| Crystal | Symmetry | System | Functional | Remark | ΔH_f [eV atom⁻¹] | experiment |
|---|---|---|---|---|---|---|
| PtF4 | Fdd2 | - | DFT (PBE) | - | -1.25 | formation enthalpy = -681.2 kJ/mol (at 298 K, by solution calorimetry) |
| Bi2IBr | C2/m | - | r²SCAN+D3(BJ) | - | -0.59 | - |
| PtHfSi | Pnma | - | DFT-LDA | doubtful: it includes the strain energy of another functional's geometry | -1.17 | - |
| Sn2CuAu | P-3m1 | - | DFT-LDA | doubtful: it includes the strain energy of another functional's geometry | -0.04 | - |
| Mo6Ti | C2/m | - | PET-OMat-S (machine-learned potential) | - | -0.08 | - |
| ZnGeO3 | C2/c | - | DFT-LDA | doubtful: it includes the strain energy of another functional's geometry | -1.83 | - |
| NbZr3N4 | Pm-3m | - | DFT (PBEsol) | doubtful: it includes the strain energy of another functional's geometry | -1.76 | - |
| ZrSiO4 | P2 | - | rVV10 | doubtful: it includes the strain energy of another functional's geometry | -3.09 | ZrSiO4 (I41/amd): formation enthalpy = -2024 kJ/mol (298 K, NIST-JANAF thermochemical tables) |
| NbW2VS8 | Pmm2 | - | PBE+D3(BJ) | - | -1.01 | - |
| CdIn4As4S | R3m | - | r²SCAN+D3(BJ) | doubtful: it includes the strain energy of another functional's geometry | -0.44 | - |
| MoTaSe4 | Cm | - | MS2 | doubtful: it includes the strain energy of another functional's geometry | -0.74 | - |
| InYSi2O7 | C2 | - | revPBE | doubtful: it includes the strain energy of another functional's geometry | -2.51 | - |
| Bi4AsTe4Cl | C2/m | nanosheet, 1 monolayer | PBE+D3(BJ) | - | -0.16 | - |
| 1T-SnSe2 | - | - | PBE+D3(BJ) | - | -0.38 | formation enthalpy = -121.34 kJ/mol |
| TiSnS4 | C2/m | - | PBE+D3(BJ) | - | -0.89 | - |
| BiGa | P4/nmm | - | BLYP | doubtful: it includes the strain energy of another functional's geometry | 0.11 | - |
| PbSbAsO6 | P312 | - | MACE-MPA-0 (machine-learned potential) | - | -1.52 | - |
| HfZr2CN2 | P-3m1 | - | PET-MAD-S 1.6 (machine-learned potential) | - | -1.72 | - |
| 1T-HfS2 | P-3m1 | - | r²SCAN+rVV10 | doubtful: it includes the strain energy of another functional's geometry | -1.88 | - |
| Al2GaIn2As5 | R3m | - | DFT-LDA | doubtful: it includes the strain energy of another functional's geometry | -0.30 | - |
| Cd2P3I | C2/c | - | revPBE | - | -0.25 | - |
| SnGeO4 | Pmmm | - | DFT-LDA | doubtful: it includes the strain energy of another functional's geometry | -1.95 | - |
| SnSiGe2 | R3m | - | DFT (PBEsol) | - | 0.08 | - |
| FeMnSe2 | P-3m1 | - | DFT (PBE) | - | -0.22 | - |
| ReTe2 | Pa-3 | - | DFT (PBE) | - | 0.24 | - |
| Pd4Ni2Si3 | Amm2 | - | r2SCAN meta-GGA | - | -0.63 | - |
| BiSbTe3 | P2/m | - | PBE+D3 | doubtful: it includes the strain energy of another functional's geometry | -0.18 | - |
| VOClBr | Imm2 | - | vdW-DF-C09 | - | -1.86 | - |
| CdCo2Sb2P6O24 | R-3 | - | DFT (PBE) | - | -1.77 | - |
| B33 NiTi | Cmcm | - | DFT (PBE) | doubtful: it includes the strain energy of another functional's geometry | -0.36 | NiTi (CsCl type, Pm-3m): formation enthalpy = -15.9 kcal/mol (298 K) |
| AlGa3InPAs4 | Cm | - | PET-OMat-S (machine-learned potential) | - | -0.35 | - |
| Nb2TaCN2 | Immm | - | DFT (PBE) | doubtful: it includes the strain energy of another functional's geometry | -0.92 | - |